When the (100) surface of EuFeO3 in Pnma (10.7 Å film) is calculated with HSE06 (remark: not the ground state; doubtful: the run may have ended in a false, metastable or unconverged electronic or spin state), the calculated band gap is 0.0 eV. In experiments on EuFeO3 (Pnma), the band gap is 2.5 eV (film, spectroscopic ellipsometry).
We ran r2SCAN on a (110)-oriented film of NiFe (thickness ≈ 10 Å, indexed as {110} in the underlying cubic cell, Co substituted for the outermost Fe) and found that its calculated band gap is 0.0 eV.
We ran LDA on the (11-20) face of InAl4N2P3 in R3m, No. 160 (7.3 Å thick) and found that its calculated band gap is 1.0 eV.
We ran r2SCAN on the (100) face of Mn2CrGeN in I4/mcm, No. 140 (5.2 Å thick) and found that its calculated band gap is 0.0 eV.
We ran HSE06 on ScNiSn in P-62m and found that its calculated band gap is 0.0 eV.
We ran HSE06 on the (100) surface of Ba2TbNbO6 in I4/m (11.9 Å film) and found that its calculated band gap is 3.8 eV.
When the (001) face of Ti2MoC3 in Pnma, No. 62 (13.7 Å thick) is calculated with HSE06, the calculated band gap is 0.0 eV.
When the (001) face of HfCrAl4 in Pmma, No. 51 (6.6 Å thick) is calculated with HSE12, the calculated band gap is 0.0 eV.
We ran WC on Mn2Sn3O8 in C2/m, No. 12 and found that its calculated band gap is 0.0 eV.
When the (110) face of Hf3Se4 in C2/m, No. 12 (13.7 Å thick) is calculated with rev-vdW-DF2, the calculated band gap is 0.0 eV.
We ran HISS on BaSrUNiO6 in F-43m and found that its calculated band gap is 4.3 eV.
We ran HSE06 on the (10-10) surface of Ni2Cu3Al3 in P-62m (11.2 Å film) and found that its calculated band gap is 0.0 eV.
When CaZrP2 in R3m, No. 160 is calculated with LDA, the calculated band gap is 0.0 eV.
We ran HSE06 on the (100) face of YAu2Ga2 in P4/nmm, No. 129 (4.3 Å thick) and found that its calculated band gap is 0.0 eV.
When Cd2AgInS4 in Cm is calculated with LMBJ, the calculated band gap is 1.2 eV.
When LiCrSe2 in R-3m, No. 166 is calculated with PBEsol, the calculated band gap is 0.7 eV.
When the (0001) face of Rh7Pt2 in P-31m, No. 162 (13.2 Å thick) is calculated with mBEEF, the calculated band gap is 0.0 eV.
When AuSn3Sb in P21/c is calculated with rev-vdW-DF2, the calculated band gap is 0.0 eV.
When Pd8Cd5Au3Bi2 in Cm, No. 8 is calculated with HISS, the calculated band gap is 0.0 eV.
We ran PBEsol on a (100)-oriented film of BaAu2InSn (thickness: approx. 9 Å) and found that its calculated band gap is 0.0 eV.
When the (0001) face of RuRh3 in P63/mmc, No. 194 (8.6 Å thick) is calculated with HSE06, the calculated band gap is 0.0 eV.
When a (010) film of Ce2Ru2Al (about 10 Å thick) is calculated with BEEF-vdW, the calculated band gap is 0.0 eV.
We ran PBEsol on Ca5YAg3 in Amm2, No. 38 and found that its calculated band gap is 0.0 eV.
We ran HSE06 on Cs2K2CdP2 in R-3m, No. 166 and found that its calculated band gap is 1.3 eV.
When Co2Rh4Ni5 in P-1, No. 2 is calculated with HSE06, the calculated band gap is 0.0 eV.
When a (010)-oriented film of BaSi2 (approximately 8 Å thick, with Sr on the outermost Ba sites) is calculated with PBEsol, the calculated band gap is 0.0 eV.
We ran HSE06 on the (100) surface of FrRb4H5 in Immm (4.2 Å film) and found that its calculated band gap is 3.0 eV.
We ran OFR2 on Ta2CoRu3 in R-3m, No. 166 and found that its calculated band gap is 0.0 eV.
We ran HSE06 on a (100) film of LaPdGaAl2 (about 9 Å thick ({100} on the underlying tetragonal axes), with In for the outermost Al) and found that its calculated band gap is 0.0 eV.
We ran HSE06 on ordered Hg0.75Cd0.25Se0.5Te0.5 in Cm, No. 8 and found that its calculated band gap is 0.0 eV.
When the (11-20) face of LaCu2InO4 in P-3m1, No. 164 (7.2 Å thick) is calculated with r2SCAN, the calculated band gap is 1.0 eV.
When the (10-11) face of ThCd2 in P6/mmm, No. 191 (13.3 Å thick) is calculated with PBEsol, the calculated band gap is 0.0 eV.